Calculated properties

Li₂ZrMoO₆ in R-3 / DFT (LDA) / lattice parameter along the a axis 5.057 Å / lattice parameter c 14.18 Å / crystallographic density Dx 4.714 g cm⁻³ / average nearest-neighbour interatomic distance 1.929 Å / min. internuclear distance 1.904 Å
Nb₃Sb in P4₂/mmc, (001) biaxial strain, ε∥ = -1.6% / DFT (PBEsol) / lattice parameter along the a axis 5.151 Å / lattice parameter c 5.296 Å
tetragonal SrTiO3 in I4/mcm / DFT (PBE) / lattice parameter along the a axis 5.564 Å / lattice parameter c 7.900 Å / crystallographic density Dx 4.984 g cm⁻³ / average nearest-neighbour interatomic distance 2.115 Å / min. internuclear distance 1.973 Å; vs experimental value: a = 5.507, c = 7.796 Å (50 K); SrTiO3 (Pm-3m): density = 5.13 g/cm³ (synthetic)
PbZnO₂ in P2₁/m / DFT (r2SCAN) / lattice parameter along the a axis 5.204 Å / length of lattice vector b 3.680 Å / lattice parameter c 7.134 Å / crystallographic density Dx 7.548 g cm⁻³ / average nearest-neighbour interatomic distance 2.032 Å / conventional unit-cell parameter β 101.2 °
InGaMgO₄ in R3m, Cd substituting for In (Cd_In), 1 out of 4 / DFT (r2SCAN) / lattice parameter along the a axis 3.345 Å / lattice parameter c 25.34 Å / average distance from the dopant site to its 6 nearest neighbors 2.266 Å / relative variation of the volume per atom 0.727 %
zinc-blende Si₀.₅Ge₀.₅, In substituting for Si (In_Si), 1 out of 27 / DFT (PBEsol) / lattice parameter along the a axis 5.560 Å / average distance from the dopant site to its 4 nearest neighbors 2.546 Å / relative variation of the volume per atom 1.071 %
Ti₂AuCuSi₄ in P-4m2, Ta substituting for Ti (Ta_Ti), 1 out of 8 / DFT (PBEsol) / lattice parameter along the a axis 3.619 Å / lattice parameter c 8.696 Å / average distance from the dopant site to its 12 nearest neighbors 2.787 Å / relative variation of the volume per atom 0.424 %
TaTiRu2 in Pmma / DFT (PBEsol) / lattice parameter along the a axis 4.386 Å / length of lattice vector b 3.056 Å / lattice parameter c 8.825 Å / crystallographic density Dx 12.10 g cm⁻³ / average nearest-neighbour interatomic distance 2.632 Å / min. internuclear distance 2.616 Å
In4AlAs5 in R3m / DFT (PBEsol) / lattice parameter along the a axis 4.249 Å / lattice parameter c 52.04 Å / crystallographic density Dx 5.270 g cm⁻³ / average nearest-neighbour interatomic distance 2.579 Å / min. internuclear distance 2.455 Å
WMoCuAl₅ in P4/mmm, Ta substituting for Mo (Ta_Mo), 1 out of 4 / DFT (PBE) / lattice parameter along the a axis 3.785 Å / lattice parameter c 8.323 Å / average distance from the dopant site to its 12 nearest neighbors 2.819 Å / relative variation of the volume per atom 0.762 %
AgCuAu₂Sn₂ in Immm / DFT (PBE) / lattice parameter along the a axis 4.027 Å / length of lattice vector b 4.282 Å / lattice parameter c 13.78 Å / crystallographic density Dx 11.22 g cm⁻³ / average nearest-neighbour interatomic distance 2.772 Å / min. internuclear distance 2.743 Å
orthorhombic barium titanate, vanadium substituting for Ti, 1 out of 6 / DFT (PBEsol) / lattice parameter along the a axis 3.960 Å / length of lattice vector b 5.640 Å / lattice parameter c 5.646 Å / average distance from the dopant site to its 6 nearest neighbors 1.958 Å / relative variation of the volume per atom -1.348 %
tetragonal yttrium oxyfluoride / DFT (r2SCAN) / lattice parameter along the a axis 3.834 Å / lattice parameter c 5.449 Å / crystallographic density Dx 5.138 g cm⁻³ / average nearest-neighbour interatomic distance 2.317 Å / min. internuclear distance 2.236 Å; vs experimental value: a = 3.938, c = 5.47 Å (γ, tetragonal, stabilised by excess fluoride); YOF (rhombohedral, R-3m): density = 5.23 g/cm³ (powder, X-ray density, X-ray diffraction)
Sn4Ge2SeTe5 in P3m1 / DFT (PBE) / lattice parameter along the a axis 4.368 Å / lattice parameter c 22.16 Å
BaFe₂PAs in I4mm / DFT (PBEsol) / lattice parameter along the a axis 3.832 Å / lattice parameter c 12.27 Å / crystallographic density Dx 6.544 g cm⁻³ / average nearest-neighbour interatomic distance 2.428 Å / min. internuclear distance 2.176 Å
Al2NP in P3m1 / DFT (r2SCAN) / lattice parameter along the a axis 3.462 Å / lattice parameter c 5.757 Å
WAl₅ in P6₃22 / DFT (PBE) / lattice parameter along the a axis 4.909 Å / lattice parameter c 8.890 Å / crystallographic density Dx 5.705 g cm⁻³ / average nearest-neighbour interatomic distance 2.756 Å / min. internuclear distance 2.753 Å; vs experimental value: WAl5 (P63): density = 5.742 g/cm³ (X-ray)
Pb2SSe in R-3m, Sb substituting for Pb, under +1.5% of biaxial strain in the (0001) plane ({111} on the underlying cubic axes), 1 in 14 / DFT (PBEsol) / lattice parameter along the a axis 4.308 Å / lattice parameter c 20.39 Å / average distance from the dopant site to its 6 nearest neighbors 2.848 Å / relative variation of the volume per atom -0.861 %
RbKTl₄Bi₂ in R-3m, Sn substituting for Bi (Sn_Bi), x_Sn = 25% / DFT (PBEsol) / lattice parameter along the a axis 5.651 Å / lattice parameter c 27.58 Å / average distance from the dopant site to its 8 nearest neighbors 3.432 Å / relative variation of the volume per atom -1.557 %
hexagonal tantalum disilicide, Ge substituting for Si (Ge_Si), x_Ge = 5.56% / DFT (PBEsol) / lattice parameter along the a axis 4.772 Å / lattice parameter c 6.570 Å / average distance from the dopant site to its 14 nearest neighbors 2.858 Å / relative variation of the volume per atom 0.574 %
Ag (silver) in Fm-3m / DFT (LDA) / lattice parameter along the a axis 4.003 Å / crystallographic density Dx 11.17 g cm⁻³ / average nearest-neighbour interatomic distance 2.830 Å / min. internuclear distance 2.830 Å; vs experimental value: a = 4.09 Å (fcc, in calcined multiphase oxide composite powder, XRD Rietveld refinement), density = 10.5 g/cm³ (bulk)
Hf₆C₅ in C2/m / DFT (PBEsol) / lattice parameter along the a axis 5.648 Å / length of lattice vector b 9.766 Å / lattice parameter c 5.651 Å / crystallographic density Dx 12.78 g cm⁻³ / average nearest-neighbour interatomic distance 2.231 Å / conventional unit-cell parameter β 109.5 °
AgAl₃ in P4/mmm, (001) biaxial strain, ε∥ = -1% / DFT (PBE) / lattice parameter along the a axis 2.860 Å / lattice parameter c 8.045 Å
K4ZnAs2 in R-3m / DFT (PBEsol) / lattice parameter along the a axis 5.679 Å / lattice parameter c 26.69 Å; vs experimental value: a = 5.753, c = 26.866 Å (293 K, diffraction structure refinement)
hexagonal Ta5Si3 in P63/mcm / DFT (r2SCAN) / lattice parameter along the a axis 7.497 Å / lattice parameter c 5.242 Å; vs experimental value: a = 7.459, c = 5.215 Å (hexagonal, stabilized by carbon, nitrogen and boron)
Mg₂PCl in P-6m2, O substituting for Cl (O_Cl), 1 out of 8 / DFT (PBEsol) / lattice parameter along the a axis 4.432 Å / lattice parameter c 5.143 Å / average distance from the dopant site to its 5 nearest neighbors 2.141 Å / relative variation of the volume per atom -2.527 %
TaNbP2 in Imm2 / DFT (r2SCAN) / lattice parameter along the a axis 3.324 Å / length of lattice vector b 3.336 Å / lattice parameter c 11.43 Å / crystallographic density Dx 8.800 g cm⁻³ / average nearest-neighbour interatomic distance 2.531 Å / min. internuclear distance 2.529 Å
ordered Ge₀.₇₅Si₀.₂₅ in P3m1 / DFT (PBE) / lattice parameter along the a axis 4.012 Å / lattice parameter c 13.17 Å
K₂WO₄ (potassium tungstate) in P-1, vanadium substituting for W, 1 out of 4 / DFT (PBEsol) / lattice parameter along the a axis 6.092 Å / length of lattice vector b 6.850 Å / lattice parameter c 7.513 Å / average distance from the dopant site to its 4 nearest neighbors 1.716 Å / relative variation of the volume per atom -1.185 %
SeS (selenium monosulfide) in P2, Sb substituting for S (Sb_S) (next to 1 S and 1 Se), x_Sb = 8.33% / PBE+D3(BJ) / lattice parameter along the a axis 4.877 Å / length of lattice vector b 4.056 Å / lattice parameter c 7.220 Å / average distance from the dopant site to its 2 nearest neighbors 2.621 Å / relative variation of the volume per atom -1.402 %
Ga₂Al₂AsSb₃ in R3m, Si substituting for Al (Si_Al) (site 1 of 2), 1 out of 8 / DFT (PBEsol) / lattice parameter along the a axis 4.273 Å / lattice parameter c 41.79 Å / average distance from the dopant site to its 4 nearest neighbors 2.631 Å / relative variation of the volume per atom 0.054 %
Ti2GaAs3 in P-6m2, Be substituting for Ga, 1 in 4 / DFT (PBE) / lattice parameter along the a axis 3.750 Å / lattice parameter c 8.978 Å / average distance from the dopant site to its 6 nearest neighbors 2.567 Å / relative variation of the volume per atom -6.906 %